Computed values

- Cr2Rh2C [R-3m, no. 166]: DFT (r2SCAN) cell volume per atom 11 Å3/atom
- Ca2NdNbO6 [P21, no. 4]: DFT (r2SCAN) cell volume per atom 13 Å3/atom
- Ba4AsBr5 [Immm]: r²SCAN+rVV10 cell volume per atom 40 Å3/atom
- Ti3Co2Ga3 [P-62m, no. 189]: DFT (r2SCAN) cell volume per atom 14 Å3/atom
- Na2SiTeO6 [R3, no. 146]: DFT (r2SCAN) cell volume per atom 11 Å3/atom
- Ca3Mo2O7 [Cmc21, no. 36]: DFT (r2SCAN) cell volume per atom 13 Å3/atom
- beta-uranium sesquinitride: DFT (r2SCAN) cell volume per atom 14 Å3/atom; vs experimental value: volume = 13.82 Å³/atom (diffraction)
- sphalerite (zinc sulphide): DFT (r2SCAN) cell volume per atom 20 Å3/atom; vs experimental value: volume = 19.09 Å³/atom (diffraction)
- Co10RuB3 [Fm-3m, no. 225]: DFT (r2SCAN) cell volume per atom 10 Å3/atom
- Sc2ZrN3 [Immm, no. 71]: DFT (r2SCAN) cell volume per atom 12 Å3/atom
- Cu2MgSnS4 [I-42m]: DFT (r2SCAN) cell volume per atom 21 Å3/atom
- NiGeO2 [P21, no. 4]: r²SCAN+U cell volume per atom 15 Å3/atom
- Li2Mn3TiO8 [C2/m]: r²SCAN+U cell volume per atom 10 Å3/atom
- Li4Ni3Ti3Nb2O16 [P1, no. 1]: r²SCAN+U cell volume per atom 11 Å3/atom
- BaCo12Si6 [R-3m, no. 166], ISPIN = 1: DFT (r2SCAN) cell volume per atom 13 Å3/atom
- Fe8Ge [I4/mmm, no. 139]: DFT (r2SCAN) cell volume per atom 12 Å3/atom